When TlGa4AlP6 (space group P3m1) is calculated with LDA, the average volume per atom is 21.0 Å^3/atom.

We ran GGA-PBEsol on NbNi5 (space group Cmmm) and found that its average volume per atom is 11.4 Å^3/atom.

When KRb3Sr4Bi4 (space group I4mm) is calculated with r²SCAN+SOC, the average volume per atom is 47.6 Å^3/atom.

When Ba2CuO2F (space group R-3m) is calculated with PET-OMAD-S (machine-learned potential), the average volume per atom is 21.2 Å^3/atom.

We ran SevenNet-l3i5 (machine-learned potential) on RbCd2BO3Br2 (space group R32) and found that its average volume per atom is 29.0 Å^3/atom.

We ran AM05 on Ti2Ru3Al (space group P4/mmm) (+3.6% (001) biaxial strain) and found that its average volume per atom is 14.5 Å^3/atom.

When V7Cr (space group I4/mmm) is calculated with OFR2, the average volume per atom is 12.8 Å^3/atom.

We ran r²SCAN+rVV10 on WMo3S6Te2 (space group P3m1) (+2.4% (0001) biaxial strain) and found that its average volume per atom is 20.6 Å^3/atom.

We ran MACE-MPA-0 (machine-learned potential) on YScIn2N4 (space group R-3m) (+1.6% [0001] uniaxial strain) and found that its average volume per atom is 13.2 Å^3/atom.

We ran PET-OMAD-S (machine-learned potential) on CrB-type vanadium monoboride (+1.2% (100) biaxial strain) and found that its average volume per atom is 9.0 Å^3/atom. In experiments on unstrained VB (Cmcm), the volume is 9.16 Å³/atom (295 K, diffraction).

When tetragonal germanium phosphide (space group I4mm) is calculated with OFR2, the average volume per atom is 17.7 Å^3/atom. Experimentally, GeP (C2/m) has a volume of 20.75 Å³/atom (90 K, diffraction).

When 2H-gold is calculated with r²SCAN+SOC, the average volume per atom is 17.4 Å^3/atom. Experiment gives it a volume of 17.77 Å³/atom (diffraction).